First-principles data

Task: estimate the PBEsol result for hexagonal close-packed Re (external pressure of 8 GPa).
Answer: elastic constant C13 268.1 GPa, elastic constant C33 768.7 GPa, elastic constant C44 181.5 GPa, Poisson's ratio (Hill average) 0.305, longitudinal speed of sound in a polycrystal 5.678 km/s and transverse speed of sound in a polycrystal 3.008 km/s
Measurements on Re (P63/mmc) at ambient pressure find a C13 of 206 GPa (single crystal, 298 K, adiabatic), a Poisson's ratio of 0.29 (single crystal, Hill average of measured single-crystal constants) and a longitudinal speed of sound of 5.3 km/s. Measurements on Re (hcp, P63/mmc) at ambient pressure find a transverse speed of sound of 2930 m/s. Measurements on Re (hexagonal, P63/mmc) at ambient pressure find a C33 of 717 GPa (single crystal, 293 K, ultrasonic) and a C44 of 168.5 GPa (single crystal, 293 K, ultrasonic).

Q: What does r2SCAN give for VZrC2 (space group P-6m2, No. 187)?
A: The elastic constant C13 is 88.37 GPa, the elastic constant C33 is 521.3 GPa, the elastic constant C44 is 136.9 GPa, the Drude plasma energy (mean over directions) is 3.573 eV, the Drude plasma energy (in the basal plane) is 2.606 eV and the Drude plasma energy (along c) is 4.972 eV.

Q: What does LDA give for HgBeS2 (space group R3m)?
A: The elastic constant C13 is 58.70 GPa, the elastic constant C33 is 183.0 GPa, the elastic constant C44 is 31.11 GPa, the Poisson's ratio (Hill average) is 0.324, the longitudinal speed of sound in a polycrystal is 4.359 km/s and the transverse speed of sound in a polycrystal is 2.223 km/s.

Q: What does PBEsol give for wurtzite AlN (space group P63mc) (at 1.5 GPa)?
A: The elastic constant C13 is 113.0 GPa, the elastic constant C33 is 361.9 GPa, the elastic constant C44 is 111.2 GPa, the Poisson's ratio (Hill average) is 0.259, the longitudinal speed of sound in a polycrystal is 10.59 km/s and the transverse speed of sound in a polycrystal is 6.042 km/s.
As measured, AlN (P63mc) at ambient pressure has a C13 of 98.9 GPa (single crystal, ultrasonic pulse-echo), a C44 of 125 GPa, a longitudinal speed of sound of 10400 m/s (single crystal, thickness extensional mode) and a transverse speed of sound of 6.27 km/s (typical polycrystalline ceramic, density 3.23 g/cm3). As measured, AlN (hexagonal, P63mc) at ambient pressure has a C33 of 395 GPa (single crystal, 298 K) and a Poisson's ratio of 0.25 (ceramic).

Task: estimate the PBEsol result for ZnO.
Answer: elastic constant C13 111.9 GPa, elastic constant C33 216.3 GPa, elastic constant C44 35.27 GPa, Poisson's ratio (Hill average) 0.377, longitudinal speed of sound in a polycrystal 5.903 km/s and transverse speed of sound in a polycrystal 2.624 km/s
In the lab, it shows a C13 of 105.1 GPa (single crystal, 300 K), a C33 of 210.6 GPa (single crystal), a C44 of 42.47 GPa, a Poisson's ratio of 0.35, a longitudinal speed of sound of 6.33 km/s and a transverse speed of sound of 2.95 km/s (zincite).

Q: What does PBEsol give for D022 VAl3 (space group I4/mmm, No. 139)?
A: The elastic constant C13 is 49.41 GPa, the elastic constant C33 is 276.0 GPa, the elastic constant C44 is 107.3 GPa, the Poisson's ratio (Hill average) is 0.177, the longitudinal speed of sound in a polycrystal is 8.388 km/s and the transverse speed of sound in a polycrystal is 5.253 km/s.

Q: What does PBEsol give for WVC2 (space group P-6m2, No. 187)?
A: The elastic constant C13 is 169.8 GPa, the elastic constant C33 is 843.6 GPa, the elastic constant C44 is 190.5 GPa, the Drude plasma energy (mean over directions) is 4.207 eV, the Drude plasma energy (in the basal plane) is 4.584 eV and the Drude plasma energy (along c) is 3.329 eV.

Task: estimate the PBEsol result for ordered Sc0.5Al0.5N (space group P-4m2, No. 115).
Answer: elastic constant C13 143.7 GPa, elastic constant C33 227.0 GPa, elastic constant C44 70.94 GPa, Poisson's ratio (Hill average) 0.345, longitudinal speed of sound in a polycrystal 8.553 km/s and transverse speed of sound in a polycrystal 4.163 km/s

Task: estimate the PBEsol result for CdBeSSe (space group R3m, No. 160).
Answer: elastic constant C13 44.63 GPa, elastic constant C33 143.6 GPa, elastic constant C44 24.04 GPa, Poisson's ratio (Hill average) 0.318, longitudinal speed of sound in a polycrystal 4.685 km/s and transverse speed of sound in a polycrystal 2.420 km/s

Task: estimate the PBEsol result for ScInN2 (space group I-42d).
Answer: elastic constant C13 126.3 GPa, elastic constant C33 176.1 GPa, elastic constant C44 68.11 GPa, Poisson's ratio (Hill average) 0.359, longitudinal speed of sound in a polycrystal 6.163 km/s and transverse speed of sound in a polycrystal 2.889 km/s

Q: What does PBEsol give for Ru2CuNi (space group P3m1)?
A: The elastic constant C13 is 150.0 GPa, the elastic constant C33 is 409.3 GPa, the elastic constant C44 is 82.09 GPa, the Drude plasma energy (mean over directions) is 5.559 eV, the Drude plasma energy (in the basal plane) is 5.824 eV and the Drude plasma energy (along c) is 4.990 eV.

Task: estimate the r2SCAN result for AlIrAgCu (space group P3m1, No. 156).
Answer: elastic constant C13 98.42 GPa, elastic constant C33 276.0 GPa, elastic constant C44 47.78 GPa, Drude plasma energy (mean over directions) 6.357 eV, Drude plasma energy (in the basal plane) 6.571 eV and Drude plasma energy (along c) 5.906 eV